compound; symmetry; case; functional; remark; magnetic moment per atom [μ_B/atom]; experiment
VTa2NbO8; Imm2; -; optB88-vdW; -; 0.25; -
FeCoP2O8; P21/m; -; PBE+U; -; 0.08; -
BaFeO3; Pm-3m, #221; [001], [110] shear strain component = +0.75%; HSE06 hybrid DFT; -; 0.80; unstrained BaFeO3 (cubic perovskite, Pm-3m): saturation moment per atom = 0.7 μB (powder, in a saturating field, magnetisation)
Pd2Ni3; C2/m, #12; (010)-layered antiferromagnetic order; DFT (PBE); -; 0.00; -
SrMn2Ta2O9; Cmc21, #36; -; PBE+U; -; 0.57; -
RuCoPdNi; Pmmm, #47; +3% equibiaxial strain in (001); DFT (PBEsol); -; 1.07; -
LaCo2As2; I4/mmm, #139; -; DFT (PBE); -; 0.33; net moment = 0.176 μB/atom (with 1.98 Co atoms per formula unit, at 10 K, from the magnetisation in a field, on a polycrystal)
FePt3Ni2; P2/m, #10; -0.8% equibiaxial strain in (001); DFT (PBEsol); -; 0.86; -
Mn2CoB2O6; Pnnm; -; r2SCAN meta-GGA; -; 0.00; -
MnRhCd2; Fm-3m; -; DFT (PBEsol); -; 0.88; -
MnCoPt3Ni3; P-4m2, #115; -; r2SCAN meta-GGA; -; 0.18; -
sodium nickel dioxide; P21/c, #14; +2% equibiaxial strain in (001); DFT (PBEsol); -; 0.25; -
Mn2Fe2CoNi3; P4mm; -; DFT (PBEsol); doubtful; 1.01; -
CrMnPAs; P3m1, #156; -; DFT (PBEsol); -; 0.93; -
MgFeO2; Pmmm; -0.5% biaxial strain in the (001) plane; r2SCAN meta-GGA; -; 0.00; -
CsMoIn2F6; Fm-3m, #225; -; rev-vdW-DF2; -; 0.30; -
HfNbCrN3; P3m1, #156; -; WC; -; 0.36; -
PbRuO3; Pm-3m, #221; -; r2SCAN meta-GGA; doubtful; 0.44; -
HfMn6Sn6; P6/mmm, #191; +1.5% biaxial strain in (0001), no Poisson relaxation; DFT (PBE); -; 1.03; -
Mo2Co2Ni; I4/mmm; +1.5% biaxial strain in the (110) plane; DFT (PBEsol); -; 0.55; -
Sr2LaMn3O7; Pmmm, #47; -; r2SCAN meta-GGA; -; 0.99; -
MoMnCdAl9; P-6m2, #187; -; optB88-vdW; -; 0.09; -
CoFe3; P4/mmm, #123; +1.5% biaxial strain in (001), no Poisson relaxation; DFT (PBEsol); -; 2.31; unstrained Fe0.75Co0.25 (alloy, Im-3m): saturation moment per atom = 2.45 μB (magnetization)
PtNi3; Pm-3m; on the lattice of MnNi3; r2SCAN+rVV10; doubtful; 0.65; "unstrained PtNi3 (Cu3Au type (L1_2), ordered, Pm-3m): saturation moment per atom = 0.38 μB (annealed, ordered; extrapolated to 0 K)"
CdCoSeTe; Cm, #8; with the lattice vectors of CdMnSeTe; HSE06 hybrid DFT; -; 0.00; -
SrRuO3; I4/mcm; -3% biaxial strain in the (001) plane; DFT-LDA; -; 0.19; unstrained SrRuO3 (orthorhombic perovskite, Pnma): saturation moment per atom = 0.32 μB (single crystal, magnetization)
Rb3Mn2CoF9; P63/mmc, #194; -; PBE+U; -; 0.00; -
LaFeS3; Pm-3m, #221; -; SCAN; -; 0.70; -
ZrCrN2; P4/mmm, #123; with the lattice vectors of ZrTiN2; DFT (PBE); -; 0.73; -
zincochromite (zinc chromite); -; FM ordering; DFT (PBEsol); -; 0.86; -
nickel hexathiohypodiphosphate; C2/m, #12; -0.5% equibiaxial strain in (001); SCAN; -; 0.00; -
Mn2CoNi; P4/mmm, #123; -; TPSS; -; 2.23; -